Calculated properties

Crystal & Symmetry & Method & Phonon-corrected volume V at 300 K from the r2SCAN meta-GGA [Å³ per atom] & experimental value \\
\hline
LaSbSiO6 & P6322 & r2SCAN, at 300 K with vibrations & 12.71 & - \\
Hf7Cu10 & Cmce & r2SCAN, at 300 K with vibrations & 15.79 & - \\
C40 TiSi$_2$ & - & r2SCAN, at 300 K with vibrations & 14.14 & TiSi2 (Fddd): volume 14.14 Å³/atom (diffraction) \\
Zr3GeO8 & I-42m & r2SCAN, at 300 K with vibrations & 11.10 & volume 10.91 Å³/atom (diffraction) \\